Within DFT-HSE06, magnesium cadmium oxide (Mg₃CdO₄) (space group R3̄m) is found to have a computed lowest direct band-gap energy E_dir of 3.958 eV.
KCdTlCl6 (space group P312) was studied in MS-PBEl, where its computed lowest direct band-gap energy E_dir equals 2.683 eV.
orthorhombic ZnSiN₂ (+1% biaxial strain in the (001) plane) was studied in DFT-PBEsol, where its computed lowest direct band-gap energy E_dir equals 3.550 eV.
Sn₄SSeTe₂ (space group R3m) (+3.6% biaxial strain in the (11-20) plane, other dimensions held) was studied in revPBE0 (remark: doubtful: the cells may differ in a second way, such as a distortion that only some of them made, so their differences needn't come from the stated change), where its computed lowest direct band-gap energy E_dir equals 1.375 eV and its strain energy equals 14.30 meV per atom.
Within HISS, Pb₄HgSe₂Te₃ (space group R3m) is found to have a computed lowest direct band-gap energy E_dir of 1.280 eV.
As measured, Ta2O5 (Amm2) at ambient pressure has a band gap of 4.0 eV (powder, diffuse reflectance). Within B1WC, tantalum oxide (Ta₂O₅) (space group C2/m) (at 9 GPa) is found to have a computed lowest direct band-gap energy E_dir of 3.463 eV.
magnesium cadmium oxide (Mg₂CdO₃) (space group Cmcm) (on the lattice of Mg2ZnO3) was studied in DFT-r2SCAN, where its computed lowest direct band-gap energy E_dir equals 4.256 eV.
SrGeS₂ (space group R3̄m) was studied in GW (G₀W₀@PBE), where its computed lowest direct band-gap energy E_dir equals 2.308 eV.
potassium sodium zinc arsenide (KNaZn₂As₂) (space group P3̄m1) (on the lattice of KNaZn2P2) was studied in DFT-HSE06, where its computed lowest direct band-gap energy E_dir equals 1.508 eV.
Within rVV10, α-Bi₂SeO₅ (+1.6% uniaxial strain along [001]) is found to have a computed lowest direct band-gap energy E_dir of 2.728 eV.
Within rev-vdW-DF2, SeS₂ (space group C2) (remark: doubtful: it relaxed to a cell whose proportions differ from the given one's by over 8%) is found to have a computed lowest direct band-gap energy E_dir of 1.549 eV.
Within DFT-HSE06, ThCdNAs (space group R-3m) (+0.75% uniaxial strain along [11-20]) is found to have a computed lowest direct band-gap energy E_dir of 1.223 eV, a strain energy of 0.467 meV per atom and a uniaxial stress (+ tensile, − compressive) of 0.948 GPa.
Within DFT-HSE06, Na₂HgSiSe₄ (space group I4̄2m) is found to have a computed lowest direct band-gap energy E_dir of 2.536 eV.
When In0.5Ga0.5N (alloy, wurtzite, P63mc) is measured, the band gap is 1.75 eV (film, 295 K, optical absorption). Within DFT-PBEsol, InGaN2 (space group P-4m2) (+2% biaxial strain in the (100) plane, other dimensions held) (remark: doubtful: the gap is so narrow that the bands may be crossed or inverted) is found to have a computed lowest direct band-gap energy E_dir of 0.077 eV.
Within DD-RSH-CAM, lithium copper aluminum sulfide (LiCuAl₂S₄) (space group I4̄) is found to have a computed lowest direct band-gap energy E_dir of 4.534 eV.
Within DD-r²SCANH+SOC, monoclinic HfMo₂O₈ (space group C2/c) (+2% biaxial strain in the (001) plane) is found to have a computed lowest direct band-gap energy E_dir of 5.413 eV.
ZrSSe (space group P2₁/m) (+1.5% biaxial strain in the (100) plane) was studied in DD-r²SCANH, where its computed lowest direct band-gap energy E_dir equals 1.861 eV.
MgBiSbF8 (space group Cm) was studied in DD-RSH-CAM, where its computed lowest direct band-gap energy E_dir equals 8.262 eV.
barium zinc oxide (BaZnO₂) (space group R3̄m) was studied in DD-r²SCANH, where its computed lowest direct band-gap energy E_dir equals 5.860 eV.
indium aluminum arsenide (In₃Al₂As₅) (space group R3m) (at 1 GPa) was studied in WC, where its computed lowest direct band-gap energy E_dir equals 0.177 eV.
Within DFT-HSE06, gold iridium oxide (AuIrO₂) (space group P6₃/mmc) is found to have a computed lowest direct band-gap energy E_dir of 2.660 eV.
lead tin selenide (Pb₃SnSe₄) (space group R3̄m) (-3% biaxial strain in the (0001) plane, other dimensions held) was studied in mBJ, where its computed lowest direct band-gap energy E_dir equals 0.394 eV.
In the lab, unstrained YN (Fm-3m) shows a smallest direct gap of 1.45 eV (powder, optical absorption edge). B1 YN (-1.5% uniaxial strain along [001]) was studied in DFT-HSE06, where its computed lowest direct band-gap energy E_dir equals 1.474 eV, its strain energy equals 3.243 meV per atom and its uniaxial stress (+ tensile, − compressive) equals -4.891 GPa.
Within GW (G₀W₀@HSE06), cadmium zinc telluride (CdZnTe₂) (space group P3m1) is found to have a computed lowest direct band-gap energy E_dir of 1.972 eV.